compound, space group, case, theory, remark, result, measured
hexagonal AlSc2, #194, -, RPBE, -, energy of formation -0.3 eV per atom, -
monoclinic B3Cd4LuO10, #8, -, revPBE+D3, -, energy of formation -2.0 eV per atom, -
cubic thallium chloride (TlCl), #221, -, r2SCAN+D3, "D3 may have made this false; of the electrons alone, at long wavelengths", refractive index 2.25; birefringence 0.000, refractive index = 2.193 (single crystal)
eitelite C2MgNa2O6, -, -, RPBE, -, energy of formation -1.8 eV per atom, -
Na3As-type sodium antimonide, -, on the r2SCAN+rVV10 structure, hybrid DFT (HSE06), -, calculated band gap 1.0 eV, "band gap = 1.1 eV (hexagonal, n-type photocathode)"
B2 HfRh, -, -, "PET-OMat (a learned potential that was trained on PBE), at its own relaxed structure and not DFT's", -, energy of formation -0.8 eV per atom, formation enthalpy = -192 kJ/mol (give or take 0.023)
layered lithium cobalt oxide, #166, -, r2SCAN+D3, without LO-TO splitting, top optical phonon 616 cm⁻¹, "highest zone-centre phonon = 595 cm⁻¹ (rhombohedral layered, Raman spectroscopy)"
monoclinic Ba2O8V2Zn, #14, -, optB86b-vdW, -, lattice constant a 7.886 Å; lattice constant b 16.129 Å; lattice constant c 6.171 Å; cell angle β 90.39 degrees, -
NaCl-type cesium fluoride, -, on the r2SCAN structure, mTASK, -, calculated least direct gap 8.81 eV, -
trigonal AgSe2Tl, #162, -, OFR2, -, volume 27 Å³ per atom, volume = 28.01 Å³/atom (diffraction)
Be3Al2Si6O18 beryl, -, -, DFT (PBEsol), "of the electrons alone, at long wavelengths", refractive index 1.60; birefringence 0.00195, "refractive index = 1.58 (beryl, at 589.3 nm, emerald), size of the birefringence = 0.006 (beryl, single crystal, at 589 nm)"
RbBi2, Fd-3m, -, HSE06+D3, -, lattice constant a 9.394 Å, a = 9.601 Å (C15 Cu2Mg type)
orthorhombic manganese orthosilicate (Mn2SiO4), #62, -, BLYP, in its own antiferromagnetic order, net moment 0.0 μB per atom, -
Magnéli phase tetratitanium heptoxide, -, -, RPBE, -, volume 11 Å³ per atom, volume = 10.57 Å³/atom (diffraction)
B2 MgAg, Pm-3m, -, B3LYP, -, energy of formation -0.3 eV per atom, "formation enthalpy = -36.9 kJ/mol (273 K, tin solution calorimetry)"
ZrSe3, P21/m, -, optB86b-vdW, -, volume 24 Å³ per atom, volume = 23.74 Å³/atom (diffraction)